Computed values

crystal & space group & system & method & result & observed \\
\hline
Be₂HgZnSe₄ & Cm, no. 8 & - & DFT (r2SCAN) & cell parameter a 13.15 angstrom; lattice constant b 3.893 angstrom; c-axis lattice parameter 6.785 angstrom; ∠(a, c) of the conventional cell 99.74 deg & - \\
Ni3Cu3Sn2 & Pmmm & Co substituting for Cu (next to 2 Cu, 6 Ni and 4 Sn), 1 in 12 & DFT-PBEsol & cell parameter a 3.772 angstrom; lattice constant b 3.804 angstrom; c-axis lattice parameter 7.228 angstrom; doped-site bond distance d_avg, averaged over the 12 nearest neighbours 2.622 angstrom; relative change in volume per atom -0.452 % & - \\
HfV2Ga4 & I4/mmm & - & DFT (r2SCAN) & cell parameter a 6.405 angstrom; c-axis lattice parameter 5.148 angstrom & a = 6.45, c = 5.2 Å (experimental value quoted from Grin et al.) \\
Y₂Co₃Ge & R3̄m, no. 166 & Zr substituting for Y (ZrY), 1 in 8 & DFT (r2SCAN) & cell parameter a 5.220 angstrom; c-axis lattice parameter 11.67 angstrom; doped-site bond distance d_avg, averaged over the 16 nearest neighbours 2.961 angstrom; relative change in volume per atom -1.125 % & - \\
ZrNi₂Si₂ & I4/mmm, no. 139 & Fe substituting for Ni (FeNi), 1 in 10 & DFT (r2SCAN) & cell parameter a 3.745 angstrom; c-axis lattice parameter 9.658 angstrom; doped-site bond distance d_avg, averaged over the 4 nearest neighbours 2.248 angstrom; relative change in volume per atom -0.123 % & - \\
Nb₃WS₈ & Cm, no. 8 & Sc substituting for Nb (ScNb) (site 3 of 3), 1 in 12 & rVV10 & cell parameter a 5.793 angstrom; lattice constant b 3.344 angstrom; c-axis lattice parameter 24.49 angstrom; doped-site bond distance d_avg, averaged over the 6 nearest neighbours 2.550 angstrom; relative change in volume per atom 0.885 % & - \\
Mg₈Pd₂Sn₃ & Cmmm, no. 65 & - & DFT (r2SCAN) & cell parameter a 8.819 angstrom; lattice constant b 13.71 angstrom; c-axis lattice parameter 4.784 angstrom; crystallographic density Dx 4.385 g/cm^3; mean nearest-neighbour distance 2.784 angstrom; minimum interatomic distance 2.721 angstrom & - \\
θ-TaN & P-6m2 & - & DFT (r2SCAN) & cell parameter a 2.936 angstrom; c-axis lattice parameter 2.884 angstrom & a = 2.936, c = 2.886 Å (WC type) \\
ZrPtPd₂ & P4/mmm, no. 123 & - & DFT (r2SCAN) & cell parameter a 3.985 angstrom; c-axis lattice parameter 4.058 angstrom; crystallographic density Dx 12.87 g/cm^3; mean nearest-neighbour distance 2.817 angstrom; mean nearest-neighbour (NN) distance of zirconium for a coordination number of 12 2.835 angstrom & - \\
La₃Ru & Pnma, no. 62 & Co substituting for Ru (CoRu), 1 in 8 & DFT (r2SCAN) & cell parameter a 7.220 angstrom; lattice constant b 10.04 angstrom; c-axis lattice parameter 6.845 angstrom; doped-site bond distance d_avg, averaged over the 6 nearest neighbours 2.898 angstrom; relative change in volume per atom -0.538 % & - \\
TaIr₂ & Pnma, no. 62 & Ti substituting for Ta (TiTa), 1 in 8 & DFT (r2SCAN) & cell parameter a 5.540 angstrom; lattice constant b 3.943 angstrom; c-axis lattice parameter 8.348 angstrom; doped-site bond distance d_avg, averaged over the 12 nearest neighbours 2.789 angstrom; relative change in volume per atom -0.606 % & - \\
Zr₄NbAu₃ & P4/mmm, no. 123 & In substituting for Au (InAu) (8-fold site), 1 in 12 & DFT (r2SCAN) & cell parameter a 3.320 angstrom; doped-site bond distance d_avg, averaged over the 8 nearest neighbours 3.041 angstrom; relative change in volume per atom 0.750 % & - \\
Rb2AgVSe4 & Fddd & W substituting for V, 1 in 4 & DFT (r2SCAN) & cell parameter a 6.059 angstrom; lattice constant b 13.92 angstrom; c-axis lattice parameter 24.17 angstrom; doped-site bond distance d_avg, averaged over the 4 nearest neighbours 2.349 angstrom; relative change in volume per atom 1.185 % & - \\
Ag₆Sn₅ & C2/c, no. 15 & - & DFT (r2SCAN) & cell parameter a 12.06 angstrom; lattice constant b 7.808 angstrom; c-axis lattice parameter 10.62 angstrom & - \\
LaNiO₃ & R3̄c, no. 167 & Hf substituting for La (HfLa), 1 in 8 & DFT (r2SCAN) & cell parameter a 5.450 angstrom; c-axis lattice parameter 13.14 angstrom; relative change in volume per atom 0.016 % & - \\
LaScAl₄ & F4̄3m, no. 216 & - & DFT (r2SCAN) & cell parameter a 7.876 angstrom & - \\